Simulation summary

- rutile hafnium dioxide: SevenNet-l3i5 (machine-learned potential) volume 12.7 Å³ per atom [lab value: HfO2 (P21/c): volume 11.53 Å³/atom (diffraction)]
- SnGe in P63mc: SevenNet-0 (machine-learned potential) energy of formation 0.04 eV per atom
- SnWS4, two-dimensional structure: optB88-vdW work function 5.66 eV
- 14H-carborundum, +0.8% (0001) biaxial strain: PBEsol lattice constant a 3.109 Å, lattice constant c 35.24 Å, density 3.159 g/cm³, mean distance to the nearest neighbour 1.895 Å, shortest distance from Si to its first shell of neighbours 1.893 Å, longest distance from Si to its first shell of neighbours 1.901 Å [lab value: unstrained SiC (P3m1): a = 3.08, c = 35.277 Å (diffraction); unstrained SiC (phase not stated): density 3160 kg/m³ (293 K, high purity)]
- GaAlO3 in R3: HSE06@PBE theoretical band gap 5.29 eV [lab value: GaAlO3 (alloy, R-3c): band gap 6.45 eV (film, XPS energy-loss onset)]
- NbReS4 in P-6m2: rev-vdW-DF2 volume 18.4 Å³ per atom
- Ca2ZnO2Cl2 in I4/mmm, at p = 5 GPa: PBEsol+D3 mean electron mass 0.71 electron masses
- NbMoN2 in P63/mmc: PET-OMAD-S (machine-learned potential) volume 10.2 Å³ per atom
- CdZnTe2 in P3m1: PBEsol elastic constant C33 86.81 GPa, elastic constant C44 14.63 GPa
- W2MoO9 in Cmmm, -2.25% biaxial (001) strain at constant perpendicular cell length: r2SCAN theoretical smallest direct gap 1.466 eV
- PbMgSSe in P3m1: PBEsol (remark: doubtful: it includes the strain energy of another functional's geometry) energy of formation -0.75 eV per atom
- LiLaCdP2 in Pmmm: PET-OMat-S (machine-learned potential) shear modulus (Hill average) 32.28 GPa, Young's modulus (Hill average) 81.59 GPa, Poisson's ratio (Hill average) 0.264, longitudinal speed of sound in a polycrystal 4.376 km/s, transverse speed of sound in a polycrystal 2.478 km/s, elastic Debye temperature 301.1 K
- Zn2SnGeO6 in R3: rigid-ion Morse (force field) volume 10.2 Å³ per atom
- MgZnSn4O10 in Amm2: PBEsol theoretical smallest direct gap 1.473 eV
- InTe in P-6m2: r2SCAN (remark: doubtful) mean electron mass 0.08 electron masses [lab value: InTe (tetragonal, I4/mcm): electron mass 0.09 m_e]
- α-trisilicon tetranitride in P31c, -2% (0001) biaxial strain: mBJ theoretical smallest direct gap 6.460 eV [lab value: unstrained Si3N4 (P31c): optical gap 5.6 eV (powder, diffuse reflectance edge)]